According to a hybrid's calculation of manganese's light (HSE06 ΔSCF on r²SCAN+U's structure, scaled to measurement), layered perovskite potassium tetrafluorozincate has an emission energy Eem of Mn²⁺ of 2.056 eV.
According to a hybrid's calculation of manganese's light (HSE06 ΔSCF on r²SCAN+U's structure, scaled to measurement), Nb2Mg4O9 (#165) has an emission energy Eem of Mn²⁺ of 1.364 eV.
According to a hybrid's calculation of manganese's light (HSE06 ΔSCF on r²SCAN+U's structure, scaled to measurement), ZnBeSi2P4 (#82) (ion: Mn2+, site: Zn) (remark: relaxed in a mixed state, so perhaps too high) has an emission energy Eem of Mn²⁺ of 1.55 eV.
At the a hybrid's calculation of manganese's light (HSE06 ΔSCF on r²SCAN+U's structure, scaled to measurement) level, CaZn2F6 (Pbcn) (ion: Mn2+, site: Ca) shows an emission energy Eem of Mn²⁺ of 2.315 eV.
At the a hybrid's calculation of manganese's light (HSE06 ΔSCF on r²SCAN+U's structure, scaled to measurement) level, Mg2ZnO3 (Cmc21) shows an emission energy Eem of Mn²⁺ of 2.315 eV.
According to a hybrid's calculation of manganese's light (HSE06 ΔSCF on r²SCAN+U's structure, scaled to measurement), MgAg2SiS4 (#121) has an emission energy Eem of Mn²⁺ of 1.938 eV.
At the a hybrid's calculation of manganese's light (HSE06 ΔSCF on r²SCAN+U's structure, scaled to measurement) level, fluorite calcium fluoride shows an emission energy Eem of Mn²⁺ of 2.452 eV.
According to a hybrid's calculation of manganese's light (HSE06 ΔSCF on r²SCAN+U's structure, scaled to measurement), Nb6Sr14O29 (#1) has an emission energy Eem of Mn²⁺ of 1.886 eV.